crystal; space group; theory; volume [Å³/atom]; experimental value
Sr2Li2TiSe5; #12; r2SCAN; 23.9; -
TiPd3; Pmmn; r2SCAN; 14.9; TiPd3 (Pm-3m): volume 13.94 Å³/atom (diffraction)
Ta5Nb3; Im-3m; rev-vdW-DF2; 17.9; -
MoCo; #62; MACE-MPA-0 (machine-learned potential); 12.9; -
Tl2TeS4; #12; BEEF-vdW; 30.7; -
HfNiCuAl; #164; PBEsol; 14.4; -
ordered Sn0.25Ge0.375Si0.375; #38; r2SCAN; 24.5; -
Ba6Cu5O15; #155; PBEsol; 14.0; -